First-principles data

Compound & Symmetry & Case & experimental value & Theory & Remark & Result \\
\hline
Cd2ZnGaSi2As5S & P1 & - & - & HSEsol & - & ε∞ 9.30; wavenumber of the lowest optical phonon at the Γ point 52 1/cm; wavenumber of the highest vibrational mode at the Brillouin zone center with TO–LO splitting 466 1/cm \\
Li2HfTiIr2GeSi & R3m & temperature: 300 & - & DFT (r2SCAN) & - & κL,c(300 K) from DFT (r2SCAN) + phonon BTE 8.97 W m-1 K-1 \\
NaLaAl4Si4 & P-3m1 & - & - & Meep, on r2SCAN & - & WGP extinction ratio at 365 nm 53.0 dB; transmission of the wire grid at 365 nm 59 % \\
chalcopyrite CuGaS2 & I-42d & carriers: both & - & PBEsol, with HSE06's band energies & - & hole momentum relaxation time 51 fs; magnitude of the thermoelectric power α for hole doping of 10¹⁸ cm⁻³ within that model 440 μV K⁻¹; relative contribution of acoustic modes to the resistivity of holes, to the nearest 5% 5 %; HSE06 valence-band density-of-states mass 0.84 m_e; ambipolar electron-hole mobility 180 cm² V⁻¹ s⁻¹ \\
LiMgH3 & Pnma & - & - & hybrid DFT (HSE06) & - & formation enthalpy -0.29 eV/atom \\
TlPb4LaSe6 & I41/amd & (103) surface & - & r2SCAN+rVV10 & - & specific surface energy 0.44 J/m^2 \\
LaGeTaO6 & P312 & - & - & DFT (r2SCAN) & - & crystallographic density Dx 6.80 g cm⁻³; decomposition energy (negative if stable) 37 meV/atom; cohesive energy 6.56 eV/atom \\
TaWB2 & Imma & - & - & DFT (r2SCAN) & - & theoretical electronic band gap 0.00 eV \\
Cu3In2AlO6 & C2/m & - & - & DD-RSH-CAM with spin-orbit coupling & - & theoretical bandgap difference (lowest direct − fundamental, DD-RSH-CAM) 0.06 eV \\
InGaHf2N2Cl2 & P-3 & - & - & r2SCAN+rVV10 & - & crystallographic density Dx 7.05 g cm⁻³; decomposition energy (negative if stable) 53 meV/atom; cohesive energy 5.50 eV/atom; DOS(EF) 0.15 per eV per atom \\
Bi2O2Se & I4/mmm & - & formation enthalpy -438 kJ/mol (give or take 0.035, at 298 K, from decomposition pressures) & DFT (r2SCAN) & - & formation enthalpy -1.05 eV/atom \\
NaBa3Pd3Si20 & Pm-3n & - & - & r2SCAN, with independent particles & - & film extinction coefficient at 365 nm 2.48; thin-film refractive index (n) at λ = 365 nm 3.15 \\
Mg4NiO5 & C2/m & temperature: 300 & - & Boltzmann equation in r2SCAN+U & without scattering by spins & mean phonon thermal conductivity κph at 300 K calculated using r2SCAN with a Hubbard U correction 25.1 W m-1 K-1; lattice thermal conductivity along the least conductive direction at 300 K (BTE, r2SCAN+U) 18.75 W m-1 K-1; lattice thermal conductivity anisotropy κ_max/κ_min at 300 K (r2SCAN+U, BTE) 1.69 \\
RuRhAs & F-43m & - & - & a learned potential, on a structure that the potential relaxed and DFT didn't & - & mean atomic volume of the structure optimised with a machine-learned potential and not with DFT 15.24 Å³ per atom; E_f (MLIP energy and geometry, not DFT-relaxed) -0.198 eV/atom; MLIP energy above competing phases (MLIP-relaxed structure, no DFT relaxation) 169 meV/atom \\
CsK8Br & R-3m & (01-18) surface & - & DFT (r2SCAN) & - & vacuum work function 2.18 eV \\
ZnInPS & R3m & - & - & DFT (r2SCAN) & - & magnetic moment 0.00 μB per atom \\
Ag3Sn & P63/mmc & - & - & r2SCAN+rVV10 & - & spin polarization P of the electric current (P < 0 for minority spin) 0.00 %; vF (rms) 10.77 10⁵ m/s; smallest principal value of the plasma frequency tensor 6.23 eV; product of bulk resistivity and electron mean free path 13.2 10⁻¹⁶ Ω m²; ρλ figure of merit along the optimum axis 11.9 10⁻¹⁶ Ω m²; resistivity scaling figure of merit ρ0 × λ (worst axis) 14.0 10⁻¹⁶ Ω m² \\
MgCd3Sb4 & Pc & temperature: 300 & - & r2SCAN+rVV10 & - & κL along the highest-κ direction at 300 K (r2SCAN, BTE) 1.36 W m-1 K-1; Tr(κL)/3 of the isotopically pure material at 300 K (BTE, r2SCAN functional) 1.21 W m-1 K-1; four-phonon scattering rate of heat-carrying phonons normalized to their total rate at 300 K (Boltzmann equation, r2SCAN functional) 11.3 %; Λ50 at 300 K (phonon BTE, r2SCAN) 94.5 nm; lattice thermal conductivity along the a axis at 300 K from the Boltzmann transport equation with r2SCAN 1.14 W m-1 K-1; lattice thermal conductivity along the b axis at 300 K (BTE, r2SCAN) 1.12 W m-1 K-1 \\
PrCdZnFeO6 & P21 & - & - & DFT (r2SCAN) & 4f moments left out & maximum atomic magnetic moment μ_max 2.40 Bohr magnetons; μ0M 0.00 T; energy of the lowest non-ferromagnetic order relative to the ferromagnetic state -8.1 meV per magnetic atom \\
NbRuB & Pmma & - & - & DFT (r2SCAN) & - & magnetic moment 0.00 μB per atom \\
Ti4NbO5 & C2/m & - & - & DFT (r2SCAN) & - & modulus of rigidity 106 GPa; elastic modulus 270 GPa \\
AlMo(BO3)2 & R-3 & temperature: 300, mass of: Al, mass: 96.0 & - & Boltzmann equation in r2SCAN+U, with Al's mass set to 96 & without scattering by spins & κ_lat,b(300 K) from r²SCAN+U BTE calculations with the mass of one atomic species changed 29.53 W m-1 K-1; r²SCAN+U Boltzmann transport lattice thermal conductivity κ_lat along c at 300 K with one element assigned a different mass 23.70 W m-1 K-1 \\
CuTiO3 & Cm & - & - & r2SCAN+U with the gap of HSE06, with independent particles & - & film extinction coefficient at 193 nm 1.44; thin-film refractive index (n) at λ = 193 nm 1.91 \\
Si7As5 & P2/m & - & - & DFT (r2SCAN) & - & cell volume per atom 23.9 Å³ per atom \\